DFT results

CHGNet 0.3.0 (machine-learned potential) run on Y₅Ir₂ (C2/c) finished: volume = 26.3 Å³/atom
PBEsol run on Sc₃Ru₂PdIn₃ (P6̄2m) finished: volume = 18.4 Å³/atom
PBEsol run on AgAl₂In₃Se₈ (P4̄) finished: volume = 26.2 Å³/atom
LDA run on Sc₄As₂PSe (P4/mmm) finished: volume = 18.8 Å³/atom
PBEsol run on ordered Mg₀.₅Zn₁.₅BiSbN₄ (P1) finished: volume = 14.6 Å³/atom
PBEsol run on PdSe (P4₂/m) finished: volume = 19.5 Å³/atom; vs measured: PdSe (P42/mbc): volume 19.50 Å³/atom (153 K, diffraction)
PET-MAD-S 1.6 (machine-learned potential) run on In₆Ga₂PNAs₆ (P1) finished: volume = 24.8 Å³/atom
MACE-MPA-0 (machine-learned potential) run on Au₄Si (C222₁) (remark: doubtful) finished: volume = 18.9 Å³/atom
HSE12s run on Zn2SSe (I-42d) finished: volume = 21.5 Å³/atom
r2SCAN run on In₂S (P2₁/m) finished: volume = 24.7 Å³/atom
PBEsol run on SrCuS₂ (Cmcm) finished: volume = 22.2 Å³/atom
r2SCAN run on HfTa₂MoC₄ (C2/m) finished: volume = 11.2 Å³/atom
r2SCAN run on GdFe₂B₂ (I4/mmm) finished: volume = 12.5 Å³/atom
PET-OMat-S (machine-learned potential) run on Nb₅Te (Cmmm) finished: volume = 18.7 Å³/atom
r2SCAN run on NdPtIn (P6̄2m) finished: volume = 23.0 Å³/atom
HSE06 run on ordered Si₀.₅Ge₀.₅C (P4̄m2) finished: volume = 11.0 Å³/atom
r2SCAN+SOC run on ScAgSe₂ (P2₁2₁2₁) finished: volume = 22.3 Å³/atom
r2SCAN run on Co3Cu2NiAl6 (Pm) finished: volume = 11.8 Å³/atom
HSE06 run on orthorhombic CaZrO₃ finished: volume = 12.8 Å³/atom; vs measured: volume 12.87 Å³/atom (diffraction)
PBEsol run on Mg₂Sc₆N (Fm3̄m) finished: volume = 20.6 Å³/atom
r2SCAN run on AgVO3 (Im-3) finished: volume = 10.4 Å³/atom; vs measured: AgVO3 (C2/c): volume 14.08 Å³/atom (diffraction)
PBEsol run on CuAl₂Se₃I (Cm) finished: volume = 24.7 Å³/atom
SevenNet-0 (machine-learned potential) run on V₂PdAu₅ (I4/mmm) finished: volume = 16.9 Å³/atom
PBEsol run on Pb2CdSe3 (Immm) finished: volume = 26.4 Å³/atom